DFT results

Calculations on Ti3S4Te2 (space group C2/m) with optB88-vdW yield a density of states within about 0.2 eV of the Fermi level of 0.279 states/eV per atom.

With r2SCAN, we obtain for SrGe2I6 (space group C2/m) (+1% biaxial strain in the (001) plane) (remark: doubtful) a hole mass (harmonic mean over directions) of 0.876 m_e.

Calculations on tetragonal Ni2ZrSiGe (space group I4mm, tetragonal) with LDA yield a calculated band gap of 0.00 eV.

With HSE06, we obtain for triclinic In4K4As3P (space group P1, triclinic) a lattice constant a of 5.952 Å, a lattice constant b of 8.524 Å, a lattice constant c of 8.965 Å, a density of 3.913 g/cm³ and a mean distance to the nearest neighbour of 2.889 Å.

Calculations on TaHg3 (space group P-6m2) with PBEsol (remark: without LO-TO splitting) yield a highest zone-center phonon frequency of 156 cm-1.

As measured, FeV (Pm-3m) has a saturation moment per atom of 0.41 μB (saturation magnetisation). Calculations on orthorhombic FeV (space group Imma, orthorhombic) with PBEsol yield a net magnetic moment of 0.38 μB/atom.

Calculations on Ga2NAs (space group R3m) (-0.8% biaxial strain in the (0001) plane) with LDA yield a volume of 16.2 Å³/atom.

Calculations on Si6H12N3OP (space group R3m) with PBEsol (remark: doubtful: it includes the strain energy of another functional's geometry) yield a formation energy of -0.32 eV/atom.

With rev-vdW-DF2, we obtain for monoclinic Bi4Pb4Se5Te5 (space group Pm, monoclinic) ((001) in-plane biaxial strain of +0.8%) an energy relative to the unstrained cell of 0.743 meV/atom and a mean in-plane stress, positive in tension of 0.524 GPa.

With MACE-MPA-0 (machine-learned potential), we obtain for orthorhombic MnNb15 (space group Cmmm, orthorhombic) a formation energy of -0.01 eV/atom.

Calculations on orthorhombic HfTi3C4 (space group Cmmm, orthorhombic) (-3% equibiaxial strain in (001), other strain components zero) with HSE06 yield a density of states within about 0.2 eV of the Fermi level of 0.095 states/eV per atom.

With rev-vdW-DF2, we obtain for HRhS2 (space group Pmn21) (+1.6% biaxial strain in the (010) plane) a volume of 16.1 Å³/atom.